Calculated properties

1. CaLaH4F in R3m: r2SCAN meta-GGA total magnetic moment per atom 0.00 μB per atom
2. Ta6GaSn in Pm-3: r2SCAN meta-GGA volume per atom 17.9 Å³ per atom
3. MgRh4Al3 in I4/mmm: r2SCAN meta-GGA total magnetic moment per atom 0.00 μB per atom
4. RuO2 in P42/mnm: DFT (PBEsol) resistivity of a square wire of width 8 nm at 300 K 56.8 μΩ-cm
5. K2AlHF4 in P4/mmm: HSE06 hybrid DFT calculated bandgap energy 7.44 eV
6. Na2ZnSiS4 in I-4: r2SCAN meta-GGA total magnetic moment per atom 0.00 μB per atom
7. TcOsAl2 in P4/nmm: DFT (PBEsol) resistivity of a square wire of width 8 nm at 300 K 34.9 μΩ-cm
8. LiBiO3 in R3c: r2SCAN meta-GGA total magnetic moment per atom 0.00 μB per atom
9. Th4Si3Te2 in P-3m1: r2SCAN meta-GGA E_form -1.05 eV per atom
10. Nowotny–Juza LiZnAs: r2SCAN meta-GGA mass per unit volume 4.75 g/cm³, energy relative to competing phases -123 meV/atom, E_coh 2.60 eV per atom; vs observed: density = 4.58 g/cm³ (zincblende)
11. Rb2GeCl6 in Fm-3m: r2SCAN+rVV10 mass per unit volume 3.20 g/cm³, energy relative to competing phases -52 meV/atom, E_coh 3.22 eV per atom
12. Hf5O7F6 in Pmma: HSE06 hybrid DFT ε∞ 3.14, min ω_opt(Γ) 31 cm^-1, maximum zone-center phonon frequency with LO-TO splitting 896 cm^-1
13. AlSiP4 in P21/c: r2SCAN meta-GGA mass per unit volume 3.00 g/cm³, E_coh 3.85 eV per atom, total density of states (TDOS) at EF 0.324 per eV per atom
14. monoclinic Cu2GeS3 in Cc: HSE06 hybrid DFT E_form -0.43 eV per atom; vs observed: formation enthalpy = -213.7 kJ/mol (298 K, EMF with Cu4RbCl3I2 solid electrolyte)
15. Li3NbS4 in I-42m: r2SCAN meta-GGA mass per unit volume 2.31 g/cm³, E_coh 4.21 eV per atom; vs observed: Li3NbS4 (rock salt): density = 2.92 g/cm³ (powder, mechanochemically prepared, may contain amorphous phase, gas pycnometry)
16. perovskite-type CdGeO3: r2SCAN meta-GGA electron Fröhlich coupling constant α 1.11, Fröhlich polaron binding energy for electrons 80.1 meV, Fröhlich αh 3.15, large-polaron binding energy Ep (holes) 234.3 meV, average LO phonon energy 71 meV, optical dielectric constant entering the Fröhlich polaron model 4.58